DFT results

When CdGeIn2O5 (P3m1) is calculated with MS2 (remark: doubtful: it includes the strain energy of another functional's geometry), the formation energy is -1.16 eV/atom.

Experiment gives unstrained PtFe (P4/mmm) a volume of 13.70 Å³/atom (diffraction). We ran MEAM (force field) on L10 PtFe (P4/mmm) (+0.8% biaxial strain in the (001) plane) (remark: not the ground state) and found that its volume is 13.4 Å³/atom.

When the niobium boride Nb3B2 (P4/mbm) is calculated with r2SCAN, the density of states within about 0.2 eV of the Fermi level is 0.268 states/eV per atom.

We ran HSEsol on ordered Cs0.5K0.5CuC2 (P4/mmm) (biaxially strained by +1.5% in the (001) plane) and found that its calculated band gap is 3.04 eV.

When Ge1 Pb4 Se3 Te2 (R-3m) is calculated with PBEsol, the formation energy is -0.39 eV/atom.

When Sc2Rh4TlAl (P4/mmm) is calculated with HSEsol, the elastic constant C33 is 286.5 GPa, the elastic constant C44 is 105.7 GPa, the Poisson's ratio (Hill average) is 0.280, the longitudinal speed of sound in a polycrystal is 5.600 km/s, the transverse speed of sound in a polycrystal is 3.094 km/s and the elastic Debye temperature is 413.5 K.

We ran GFN1-xTB (tight binding) on ordered WS1.5Se0.5 (Cm) (biaxially strained by +1.2% in the (100) plane) (remark: doubtful: it relaxed to a cell whose proportions differ from the given one's by over 8%) and found that its hole mass (harmonic mean over directions) is 0.590 m_e, its energy relative to the unstrained cell is 3.507 meV/atom and its mean in-plane stress, positive in tension is 2.651 GPa.

When Ba2CuInO3S (P4/nmm) is calculated with HSE06, the formation energy is -1.94 eV/atom.

When the Sc-Ta-Co compound Sc2TaCo (Imm2) (biaxially strained by +2% in the (010) plane) is calculated with AM05, the calculated band gap is 0.00 eV.

When the Nb-Ag compound Nb2Ag (Fmmm) is calculated with r²SCAN+rVV10, the density of states within about 0.2 eV of the Fermi level is 0.663 states/eV per atom and the mean Fermi velocity is 4.623 10⁵ m/s.

When B4 N3 Sb1 (Amm2) is calculated with HSE06, the calculated band gap is 0.00 eV.

When the Pd-Hg compound Pd7Hg (Fm-3m) is calculated with r2SCAN, the bulk modulus is 171 GPa.